DFT results

## orthorhombic CsAuCuI3 in Ama2, No. 40
DFT-PBE results
formation energy per atom: -0.65 eV/atom

## TiPtS4 in C2/m
DFT (r2SCAN) results
directionally averaged hole effective mass (harmonic mean): 0.834 mₑ

## monoclinic TaVO5 in P2/m, No. 10, at 20 GPa
DFT-PBEsol results
V/N: 10.9 A^3/atom
expt.: TaVO5 (Pnma) at ambient pressure: volume = 16.19 Å³/atom (diffraction)

## cubic LiH in Fm-3m, No. 225
DFT-PBE results
V/N: 8.0 A^3/atom
expt.: volume = 8.45 Å³/atom (diffraction)

## EuFe2PAs in I4mm, -0.8% uniaxial strain along [100]
r²SCAN+rVV10 results
net magnetization: 2.06 μB per atom

## tetragonal HfZr3N4 in P4/mmm, No. 123, +2.4% biaxial strain in the (001) plane
RPBE results
remark: doubtful: it includes the strain energy of another functional's geometry
elastic strain energy: 9.345 meV atom⁻¹

## orthorhombic In2NSb in Pmn21, No. 31
DFT-PBE results
V/N: 24.1 A^3/atom

## trigonal CaMn2Sb2 in P-3m1, No. 164, -2.4% biaxial strain in the (0001) plane
DFT-PBE results
largest on-site spin moment: 3.479 μ_B
expt.: unstrained CaMn2Sb2 (P-3m1): ordered moment = 3.4 μB (for Mn, neutron diffraction)

## rhombohedral Sn2Ge7Si in R3m, No. 160
MACE-MPA-0 (machine-learned potential) results
C44: 23.70 GPa
polycrystalline Poisson's ratio ν (Hill average): 0.301
Vickers hardness (empirical model): 4.371 GPa
speed of sound (longitudinal, polycrystalline): 4.475 km s⁻¹
polycrystalline transverse sound velocity: 2.386 km s⁻¹
elastic-constant Debye temperature TD: 270.4 K

## orthorhombic SnGeSe2 in Pmc21, No. 26
rev-vdW-DF2 results
unit-cell parameter a: 4.025 Å
cell parameter along the b axis: 4.466 Å
c lattice constant: 11.32 Å
ρ: 5.702 g/cm^3
mean NN distance: 2.635 Å

## trigonal S in P3121, No. 152
CHGNet 0.3.0+D3(BJ) (machine-learned potential) results
remark: without LO-TO splitting
highest phonon wavenumber at q = 0 (without LO–TO splitting): 474 1/cm
expt.: S (orthorhombic (rhombic), Fddd): highest zone-centre phonon = 477 cm⁻¹ (100 K, Raman-active Ag internal mode, Raman scattering)

## Mo4S7Se in P3m1, at 1 GPa
MACE-MPA-0+D3(BJ) (machine-learned potential) results
V/N: 17.8 A^3/atom

## ZrSSe, two-dimensional crystal
DFT-PBEsol results
in-plane ⟨Y2D⟩: 69.38 N/m

## tetragonal YGaAl2N4 in P-42m, No. 111, +1% uniaxial strain along [001]
WC results
directionally averaged hole effective mass (harmonic mean): 1.487 mₑ

## tetragonal LuTaO4 in P-4m2, No. 115, at 15 GPa
HSE06@PBE results
calculated bandgap energy: 4.44 eV

## Ta3AlC2 in P63/mmc, +3% uniaxial strain along [0001]
DFT-PBEsol results
average DOS within approximately ±0.4 eV of the Fermi level: 0.175 states/eV per atom

## Si3Ge5 in Cm, +1.5% biaxial strain in the (001) plane, other dimensions held
GFN1-xTB (tight binding) results
elastic strain energy: 5.416 meV atom⁻¹
mean in-plane stress (negative in compression): 2.377 GPa

## trigonal TiWC in P3m1, No. 156, at 2.5 GPa
DFT (r2SCAN) results
V/N: 12.4 A^3/atom

## trigonal Sn2S3Te in P3m1, No. 156, +2.4% biaxial strain in the (0001) plane
PBE+D3(BJ) results
average DOS within approximately ±0.4 eV of the Fermi level: 0.244 states/eV per atom
elastic strain energy: 9.373 meV atom⁻¹
mean in-plane stress (negative in compression): 2.562 GPa

## VTe2, two-dimensional crystal
DFT (r2SCAN) results
ionization potential (IP): 5.32 eV

## orthorhombic WMoO5 in Amm2, No. 38, +3.6% biaxial strain in the (001) plane
DFT (LDA) results
average DOS within approximately ±0.2 eV of the Fermi level: 0.452 states/eV per atom
elastic strain energy: 56.17 meV atom⁻¹
mean in-plane stress (negative in compression): 17.65 GPa

## AlGa2P3O12 in C2, +3% uniaxial strain along [010], other dimensions held
HSE06@PBE results
calculated bandgap energy: 6.47 eV

## TiVCo2Si2 in Pmn21
DFT-PBE results
longest V–X distance (X = first-shell neighbor): 2.833 Å

## Al
DFT-PBE results
bulk elastic modulus: 78 GPa
expt.: bulk modulus = 70 GPa (typical value)